We ran DFT-PBEsol on MoCSi (I4mm) (biaxial ε<sub>∥</sub> = +1.6%, (001) plane) and found that its volume is 11.7 Å³ per atom.
When TiTaC2 (P4/mmm) is calculated with DFT-PBE, the volume is 10.7 Å³ per atom.
When SiO<sub>2</sub> (silicon(IV) oxide) (Ima2) (biaxial ε<sub>∥</sub> = +0.8%, (001) plane) is calculated with non-SCC DFTB (tight binding), the volume is 17.1 Å³ per atom. Measurements on unstrained SiO2 (P3221) find a volume of 12.56 Å³/atom (diffraction).
We ran PBE+D3 on CdZnS<sub>2</sub> (P-4m2) (biaxial ε<sub>∥</sub> = +1%, (110) plane) and found that its volume is 22.2 Å³ per atom.
When calcite-type manganous carbonate (biaxial ε<sub>∥</sub> = -1%, (10-10) plane) is calculated with MACE-MPA-0 (machine-learned potential), the volume is 10.9 Å³ per atom. Experiment gives unstrained MnCO3 (R-3c) a volume of 10.29 Å³/atom (295 K, diffraction).
We ran DFT-r2SCAN on Mg<sub>2</sub>Cd<sub>2</sub>ZnHgTe<sub>6</sub> (C2) (biaxial ε<sub>∥</sub> = +1%, (100) plane) and found that its volume is 33.8 Å³ per atom.
When Pb<sub>3</sub>HfTi<sub>2</sub>O<sub>9</sub> (P4/mmm) is calculated with DFT-r2SCAN, the volume is 12.9 Å³ per atom.
We ran GFN1-xTB (tight binding) on AlGaP<sub>2</sub> (Pmmn) and found that its volume is 17.9 Å³ per atom.
When Ge4SSeTe2 (C2/m) (at 3 GPa) is calculated with PET-OMat-S (machine-learned potential), the volume is 22.9 Å³ per atom.
When LuZr (Cm) (-1.6% strain applied along the [010] axis) is calculated with PET-OMAD-S (machine-learned potential), the volume is 24.3 Å³ per atom.
We ran DFT-PBEsol on Ir<sub>2</sub>Pt<sub>3</sub>PdSi<sub>3</sub> (Amm2) and found that its volume is 14.2 Å³ per atom.
We ran DFT-r2SCAN on MgZnO<sub>2</sub> (C2/m) and found that its volume is 9.5 Å³ per atom.
When bromargyrite (silver monobromide) (external pressure of 1 GPa) is calculated with DFT (LDA), the volume is 21.3 Å³ per atom. As measured, AgBr (Fm-3m) at ambient pressure has a volume of 24.07 Å³/atom (diffraction).
We ran PET-OMAD-S (machine-learned potential) on Si<sub>7</sub>C<sub>4</sub>Ge<sub>3</sub> (R3m) (external pressure of 3 GPa) and found that its volume is 13.5 Å³ per atom.
We ran DFT-PBE on BaSrTi<sub>2</sub>O<sub>6</sub> (BST 50/50) (Amm2) (-1.5% strain applied along the [010] axis) and found that its volume is 13.0 Å³ per atom.
When LuVAg (Fmm2) is calculated with DFT-PBEsol, the volume is 19.0 Å³ per atom.
When ScTe (scandium monotelluride) (F-43m) is calculated with DFT-PBEsol, the volume is 33.5 Å³ per atom. In experiments on ScTe (P63/mmc), the volume is 24.71 Å³/atom (293 K, diffraction).
We ran SevenNet-0+D3(BJ) (machine-learned potential) on BiSbTe<sub>3</sub> (R3m) and found that its volume is 32.4 Å³ per atom.
We ran DFT-PBEsol on cubic aluminium antimonide and found that its volume is 29.2 Å³ per atom. In the lab, it shows a volume of 28.86 Å³/atom (diffraction).
When TiCu (P-6m2) is calculated with DFT-r2SCAN, the volume is 14.2 Å³ per atom. In the lab, TiCu (P4/mmm) shows a volume of 14.08 Å³/atom (diffraction).
We ran SevenNet-l3i5+D3(BJ) (machine-learned potential) on Hf<sub>2</sub>ZrTiO<sub>8</sub> (I-42m) and found that its volume is 11.0 Å³ per atom.
When Sn<sub>3</sub>GeSi<sub>2</sub>N<sub>8</sub> (Pm) is calculated with DFT-PBEsol, the volume is 13.2 Å³ per atom.
When CoPt2NiAl4 (Pm) is calculated with DFT-PBEsol, the volume is 13.1 Å³ per atom.
We ran DFT-PBEsol on W3Mo (P2/m) and found that its volume is 15.6 Å³ per atom.